Computed values

| crystal | space group | system | experimental value | functional | remark | result |
|---|---|---|---|---|---|---|
| BiScSTe₂ | R3m, #160 | - | - | LDA | - | elastic modulus C33 73.09 GPa; elastic modulus C44 33.62 GPa; Poisson's ratio from the Hill-averaged bulk and shear moduli 0.248 |
| AlN (aluminum nitride) | P6̄m2, #187 | - | AlN (P63mc): volume = 10.43 Å³/atom (diffraction) | optB88-vdW | - | V/N 12.2 Å³ per atom |
| TiSnO₄ | Cmmm, #65 | - | - | rigid-ion Morse (force field) | without LO-TO splitting | highest optical phonon frequency at Γ 871 cm-1 |
| ordered W₀.₇₅Mo₀.₂₅S₂ | P6̄m2, #187 | (0001) biaxial strain, ε = -1.5% | - | PBE+D3(BJ) | without LO-TO splitting | highest optical phonon frequency at Γ 473 cm-1 |
| Sn3GeO4 | Cm | at 2 GPa | - | HSE06@PBE | - | computed smallest direct gap 2.408 eV |
| 2H-WSSe | - | - | - | rev-vdW-DF2 | - | V/N 19.4 Å³ per atom |
| LaCo10Ga3 | Fmm2 | - | - | PBE | - | total magnetic moment per atom 0.83 μB/atom |
| ZrPtS₂Se₂ | - | sheet, uniaxial strain εyy = +3%, y in-plane and ⊥ shortest lattice vector | - | GFN1-xTB (tight binding) | - | computed Eg 0.57 eV |
| ordered W₀.₅Mo₀.₅N | P6₃/mmc, #194 | (0001) biaxial strain, ε = +0.75% | - | PBE | - | (0001) out-of-plane strain -0.441 % |
| CsRbVF₅ | Cmcm, #63 | - | - | PBE+U | - | computed band gap on the k-point mesh, which may exceed the true gap (0 if below 0.1 eV) 2.53 eV |
| Cr₆RuIrN₂ | P4/mmm, #123 | (001) biaxial strain, ε = +3% | - | MACE-MPA-0 (machine-learned potential) | - | energy relative to the unstrained structure 24.34 meV per atom; mean in-plane stress σ∥ (positive = tensile) 10.64 GPa |
| tetragonal molybdenum monoboride | - | (001) biaxial strain, ε = -0.8% | unstrained MoB (I41/amd): volume = 10.23 Å³/atom (diffraction) | LDA | - | V/N 9.9 Å³ per atom |
| Co₃Ni₄Al₄ | P3m1, #156 | - | - | PBEsol | - | computed Eg 0.00 eV |
| Cu₃In₄ | I4/mmm, #139 | (100) biaxial strain, ε = +1.5% | - | PBEsol | - | DOS near EF (about ±0.2 eV) 0.367 states/eV per atom; energy relative to the unstrained structure 1.892 meV per atom; mean in-plane stress σ∥ (positive = tensile) 1.183 GPa |
| Ag₃CuNi₂Sn₂ | Pm, #6 | +2% (001) biaxial strain, out-of-plane dimension fixed | - | PBEsol | - | average distance from each atom to its closest neighbor 2.655 Å; shortest Ni–neighbor distance in the first coordination shell 2.551 Å; longest center-to-vertex distance in the Ni coordination polyhedron 3.059 Å |
| Na₃ScAs₂ | Cmmm, #65 | pressurized to 4 GPa | - | PBE | - | V/N 26.8 Å³ per atom |
| Ta (tantalum) | Fm3̄m, #225 | - | Ta (P-421m): volume = 18.44 Å³/atom (295 K, diffraction) | AM05 | - | V/N 18.2 Å³ per atom |
| MgLa₆Si | P4/mmm, #123 | - | - | PET-OMAD-S (machine-learned potential) | without LO-TO splitting | highest optical phonon frequency at Γ 180 cm-1 |
| LuGa2AlS6 | R3 | - | - | HSE06@PBE | - | computed smallest direct gap 2.198 eV |
| Cd₄TeSSe₂ | P3m1, #156 | +3% (0001) biaxial strain, out-of-plane dimension fixed | - | PBEsol | doubtful: the gap is so narrow that the bands may be crossed or inverted | computed smallest direct gap 0.022 eV |
| rhombohedral bismuth ferrite | - | +2% [0001] uniaxial strain | - | LDA+U | not the ground state | computed Eg 1.52 eV |
| TaWAs₂ | Pmm2, #25 | (100) biaxial strain, ε = -2.4% | - | PBEsol | without LO-TO splitting | highest optical phonon frequency at Γ 285 cm-1 |
| HgBe5Te6 | Cm | - | - | PBEsol | - | ΔEf -0.29 eV per atom |
| ordered PbTe₀.₅S₀.₅ | P4/mmm, #123 | - | - | rev-vdW-DF2 | doubtful: the gap is so narrow that the bands may be crossed or inverted | computed Eg 0.13 eV |
| HfTi₂N₃ | P3̄m1, #164 | (112̄0) biaxial strain, ε = -1.6% | - | PBEsol | - | (112̄0) out-of-plane strain 1.047 % |
| Sc2In3Al3N8 | Cmm2 | - | - | PBE | - | compression modulus 149 GPa |
| TaPt₂Si₃ | Pmc2₁, #26 | - | - | PBEsol | - | DOS near EF (about ±0.4 eV) 0.288 states/eV per atom |
| Ti2Si3C5 | R3m | +1.2% biaxial strain in the (0001) plane | - | PBEsol | - | energy relative to the unstrained structure 4.151 meV per atom; mean in-plane stress σ∥ (positive = tensile) 4.874 GPa |
| Mo3Al | Immm | - | - | LDA | - | DOS near EF (about ±0.2 eV) 0.719 states/eV per atom; mean Fermi velocity ⟨vF⟩ 3.935 10⁵ m/s |
| InGa2AsSb2 | I-4m2 | -0.5% uniaxial strain along [100] | - | r²SCAN | - | V/N 28.7 Å³ per atom |
| Sr₃PbTi₂O₉ | P4/mmm, #123 | - | - | LDA | - | harmonic average of the effective mass of holes over crystal directions 0.576 m₀ |
| FeCoNi2 | R-3m | -0.5% biaxial strain in the (0001) plane | - | AM05 | - | total magnetic moment per atom 1.33 μB/atom |